Computed values

We ran GLLB-SC on ordered Hf0.5Zr0.25Ti0.25O2 (P-42m) (-1.5% (001) biaxial strain) and found that its calculated band gap is 5.73 eV. When ordered Sn0.2Si0.8C (P3m1) is calculated with LDA, the harmonic mean of the directional hole effective masses is 0.607 m_0. When ordered SnTe1.5S0.5 (Cm) (+1.5% (010) biaxial strain) is calculated with LAK, the calculated band gap is 0.00 eV. We ran rSCAN on a sheet of SnPtS2Se2 (remark: doubtful: it includes the strain energy of another functional's geometry) and found that its heat of formation is -0.47 eV/atom. In experiments on TiC (Fm-3m), the volume is 10.13 Å³/atom (diffraction). When TiC (R3m) is calculated with PBEsol, the volume per atom is 13.2 A^3/atom. Measurements on SnS (Pnma) find a band gap of 1.1 eV. We ran HSE06@PBE on alpha-SnS (Pnma) (remark: doubtful) and found that its calculated band gap is 1.34 eV. We ran PBEsol on Si2As3PO14 (P1) and found that its volume per atom is 10.4 A^3/atom. As measured, Hf0.5Ti0.5O2 (Pbcn) has a density of 7.21 g/cm³. We ran r²SCAN on ordered Hf0.5Ti0.5O2 (P4/nbm) and found that its a-axis lattice constant is 5.045 Å, its unit-cell parameter c is 4.866 Å, its density is 7.785 g cm⁻³ and its average nearest-neighbor distance is 1.920 Å.